First-principles data

Crystal; Symmetry; Case; Functional; Remark; Compression modulus [GPa]; measured
Cu; No. 225; -; r²SCAN+rVV10; -; 174; bulk modulus = 140 GPa (cold-drawn)
ScSbSeTe2; No. 11; -; PET-OMAD-S+D3(BJ) (machine-learned potential); -; 41; -
ordered KCaAs0.5P0.5; No. 99; -; DFT-LDA; -; 26; -
α-Zr; No. 194; -; PET-OMat-S (machine-learned potential); -; 89; bulk modulus = 93.1 GPa (298 K, ultrasonic sound velocities)
ZnGeAs2; R3m; -; SevenNet-0 (machine-learned potential); -; 51; -
rock-salt CsH; No. 225; -; PET-OMAD-S (machine-learned potential); -; 9; bulk modulus = 8 GPa (powder, high-pressure X-ray diffraction)
GeSi11; No. 5; -; PET-OMAD-S (machine-learned potential); -; 86; -
B1 InN; -; -; LAK; -; 171; bulk modulus = 170 GPa
ordered Hf0.5Ti0.5NCl; No. 25; -; PBE+D3(BJ); -; 46; -
Sc2GaAl3N6; No. 8; -; MACE-MPA-0 (machine-learned potential); -; 154; -
NbN; No. 109; -; r2SCAN meta-GGA; -; 332; NbN (hexagonal epsilon-NbN, P63/mmc): bulk modulus = 360 GPa (powder, synchrotron XRD in diamond-anvil cell)
Pb2CGe; No. 8; -; PET-MAD-S 1.6 (machine-learned potential); -; 58; -
ZrSiTe; No. 129; -; DFT (PBE); -; 38; bulk modulus = 40.9 GPa (single crystal, high-pressure single-crystal X-ray diffraction)
open-framework Si (Si24); -; -; DFT-LDA; -; 81; bulk modulus = 91 GPa (powder, synchrotron X-ray diffraction in a diamond anvil cell)
MgLu2In; No. 225; -; MACE-MPA-0 (machine-learned potential); -; 54; -
ordered In0.75Al0.25Sb0.25As0.75; No. 156; -; PET-MAD-S 1.6 (machine-learned potential); -; 55; -
4H diamond (C); -; -; DFT-LDA; -; 464; C (diamond, Fd-3m): bulk modulus = 420 GPa (single crystal)
ordered Hg0.25Cd0.75S0.5Se0.5; No. 156; -; DFT (PBEsol); -; 56; -
face-centered cubic Pd; -; -; DFT (PBEsol); -; 206; bulk modulus = 189 GPa (isothermal)
fluorite-type SnO2; -; -; MACE-MPA-0 (machine-learned potential); -; 224; SnO2 (P42/mnm): bulk modulus = 205 GPa
Zn2HgSeTe2; P3m1; -; SevenNet-0 (machine-learned potential); -; 41; -
Sb; Im-3m; -; DFT-LDA; -; 69; Sb (R-3m): bulk modulus = 42 GPa (298 K)
Al3As2Sb; No. 156; -; r2SCAN meta-GGA; -; 66; -
ZrHfO4; R-3m; on the lattice of ZrTiO4; MACE-MPA-0 (machine-learned potential); -; 326; -
Sc5InN6; No. 12; -; PET-MAD-S 1.6 (machine-learned potential); -; 188; -
Se; No. 152; -; r2SCAN meta-GGA; doubtful: it relaxed to a cell whose proportions differ from the given one's by over 8%; 14; bulk modulus = 7.9 GPa (hexagonal, piston displacement)
w-BN; No. 186; -; DFT-LDA; -; 406; bulk modulus = 375 GPa (synchrotron powder diffraction in a diamond anvil cell to 66 GPa)
ordered In0.5Al0.5P0.5Sb0.5; No. 115; -; DFT (PBEsol); -; 60; -
face-centered cubic Al; -; -; DFT (PBE); -; 78; bulk modulus = 70 GPa
rock-salt ZrC; No. 225; -; DFT (PBE); -; 223; bulk modulus = 223 GPa (cubic, polycrystal, 293 K)
LaCo3Si2; P6/mmm; -; SevenNet-l3i5 (machine-learned potential); -; 151; -
KMnH3; No. 221; -; DFT (PBEsol); -; 46; -